Calculated properties

r2SCAN predicts that Na$_2$SiSeO$_6$ in R3 (on the lattice of Na2SiTeO6) (remark: without LO-TO splitting) has a highest phonon wavenumber at q = 0 (without LO–TO splitting) of 743 cm^-1.
PET-OMAD-S (machine-learned potential) gives LaVO4 in Pban (remark: without LO-TO splitting) a highest phonon wavenumber at q = 0 (without LO–TO splitting) of 790 cm^-1. Experimentally, LaVO4 (monoclinic monazite, P21/c) has a highest zone-centre phonon of 874.1 cm⁻¹ (powder, 300 K, Raman spectroscopy).
PBEsol predicts that LaSbS$_2$F$_2$ in Pmn2$_1$ (+1.5% biaxial strain in the (001) plane) (remark: without LO-TO splitting) has a highest phonon wavenumber at q = 0 (without LO–TO splitting) of 363 cm^-1.
PBEsol predicts that AuTi$_2$B$_2$ in Cmmm (remark: without LO-TO splitting) has a highest phonon wavenumber at q = 0 (without LO–TO splitting) of 841 cm^-1.
MACE-MPA-0 (machine-learned potential) predicts that Ag$_2$LiSi in Fm-3m (remark: without LO-TO splitting) has a highest phonon wavenumber at q = 0 (without LO–TO splitting) of 341 cm^-1.
PBEsol predicts that TiMgN$_2$ in Pmmn (remark: without LO-TO splitting) has a highest phonon wavenumber at q = 0 (without LO–TO splitting) of 874 cm^-1.
LDA gives Li$_4$Cs$_2$Br$_5$Cl in I-42m (at 0.5 GPa) (remark: without LO-TO splitting) a highest phonon wavenumber at q = 0 (without LO–TO splitting) of 437 cm^-1.
r2SCAN gives BaAu2Sn2 in I4/mmm (+3% shear strain between [110] and [001]) (remark: without LO-TO splitting) a highest phonon wavenumber at q = 0 (without LO–TO splitting) of 136 cm^-1.
PBEsol gives AuMgRbSe$_2$ in Cmme (on the lattice of RbMgAuTe2) (remark: without LO-TO splitting) a highest phonon wavenumber at q = 0 (without LO–TO splitting) of 305 cm^-1.
PBEsol predicts that NaRb$_2$P in P6$_3$/mmc (+1.5% biaxial strain in the (0001) plane, other dimensions held) (remark: without LO-TO splitting) has a highest phonon wavenumber at q = 0 (without LO–TO splitting) of 166 cm^-1.
SevenNet-l3i5 (machine-learned potential) gives Pt$_2$Mo$_3$Ta$_3$ in R32 (remark: without LO-TO splitting) a highest phonon wavenumber at q = 0 (without LO–TO splitting) of 236 cm^-1.
AM05 predicts that Mo$_2$N in R-3m (remark: without LO-TO splitting) has a highest phonon wavenumber at q = 0 (without LO–TO splitting) of 641 cm^-1.